* WRh3 (space group Pm-3m): vdW-DF3-opt2 density of states within about 0.2 eV of the Fermi level 0.749 states/eV per atom, mean Fermi velocity 3.833 10⁵ m/s, shear modulus (Hill average) 167.3 GPa, Young's modulus (Hill average) 423.9 GPa, elastic constant C11 476.7 GPa, elastic constant C12 216.8 GPa
* Rb1 S1 Tl1 (space group No. 156): DFT (r2SCAN) (remark: without LO-TO splitting) highest zone-center phonon 210 cm-1
* Al4 As1 In1 P1 Sb3 (space group No. 8): PET-OMat-S (machine-learned potential) bulk modulus 54 GPa
* CaAgAs (space group I4/mmm): PET-OMAD-S (machine-learned potential) formation energy -0.7 eV/atom
* Al1 As1 Ga3 Sb3 (space group No. 8): DFT (r2SCAN) volume 27 Å³/atom
* Cd1 Mg3 S4 (space group No. 65): hybrid DFT (HSE06) calculated band gap 2.5 eV
* MgAgCl3 (space group R-3): r²SCAN+D3(BJ) (remark: without LO-TO splitting) highest zone-center phonon 299 cm-1
* Au1 I1 Li2 (space group No. 225): DFT (r2SCAN) calculated band gap 0.5 eV
* B1 tantalum monocarbide, uniaxially strained by +1.5% along [110]: hybrid DFT (HSE06) volume 11 Å³/atom [experiment: unstrained TaC (Fm-3m): volume 11.04 Å³/atom (diffraction)]
* zinc-blende magnesium telluride: PET-OMAD-S (machine-learned potential) longitudinal speed of sound in a polycrystal 3.725 km/s, transverse speed of sound in a polycrystal 1.541 km/s, elastic Debye temperature 161.3 K
* quaternary Heusler CrFeCoGa (space group No. 216): DFT (PBEsol) volume 11 Å³/atom
* Al2 Bi1 La1 O6 (space group No. 44): DFT (PBEsol) (remark: without LO-TO splitting) highest zone-center phonon 730 cm-1
* Ga2 Ta1 Zn1 (space group No. 123): PET-OMAD-S (machine-learned potential) shear modulus (Hill average) 47.54 GPa, Young's modulus (Hill average) 126.5 GPa, elastic constant C11 161.2 GPa, elastic constant C12 111.1 GPa, elastic constant C13 98.33 GPa, elastic constant C33 182.0 GPa
* In4GaN5 (space group I-4): DFT (r2SCAN) volume 15 Å³/atom
* Hf1 Ni2 Zr3 (space group No. 99): DFT (PBEsol) elastic constant C33 174.9 GPa, elastic constant C44 57.24 GPa, Poisson's ratio (Hill average) 0.336, longitudinal speed of sound in a polycrystal 4.753 km/s, transverse speed of sound in a polycrystal 2.363 km/s, elastic Debye temperature 302.4 K
* Cs1 F1 H2 Sr1 (space group No. 123): SOGGA elastic constant C33 98.07 GPa, elastic constant C44 14.21 GPa, Poisson's ratio (Hill average) 0.230, longitudinal speed of sound in a polycrystal 3.691 km/s, transverse speed of sound in a polycrystal 2.187 km/s, elastic Debye temperature 258.4 K
* Ge2 O8 Ta1 Y1 (space group No. 119): DFT (r2SCAN) volume 12 Å³/atom
* Ag1 Al2 Ni1 Ru1 (space group No. 107), +2.25% (001) biaxial strain: PET-OMat-S (machine-learned potential) volume 14 Å³/atom
* cobaltite (cobalt arsenic sulfide): MS1 formation energy -0.5 eV/atom
* TiZrWN3 (space group P-6): DFT (r2SCAN) volume 11 Å³/atom
* B3 In1 N4 (space group No. 6): sX-LDA calculated band gap 1.2 eV
* ZnTiO3 (zinc metatitanate) (space group No. 36), uniaxially strained by +3% along [010]: DFT (PBEsol) calculated smallest direct gap 2.381 eV [experiment: unstrained ZnTiO3 (R-3): band gap 3.1 eV]
* C6 N6 O3 (space group No. 176): r²SCAN+D3(BJ) electron effective mass 2.68 m_e
* Cu1 Rb1 S1 (space group No. 139), initial space group I4/mmm: DFT (PBEsol) (remark: without LO-TO splitting) highest zone-center phonon 423 cm-1